Computed values

| formula | symmetry | system | theory | remark | theoretical bandgap energy [eV] | expt. |
|---|---|---|---|---|---|---|
| orthorhombic SnPtS4 | Imma | - | r2SCAN0 | - | 2.48 | - |
| 3R-copper gallium oxide | - | +1.6% [0001] uniaxial strain | LDA | - | 1.06 | unstrained CuGaO2 (R-3m): band gap = 2.55 eV (powder, optical absorption) |
| ZnGaSnSb3 | Imm2 | - | HSE06 | doubtful | 0.22 | - |
| rhombohedral Ga3Al2As4Sb | R3m | - | vdW-DF-cx | doubtful: the gap is so narrow that the bands may be crossed or inverted | 0.04 | - |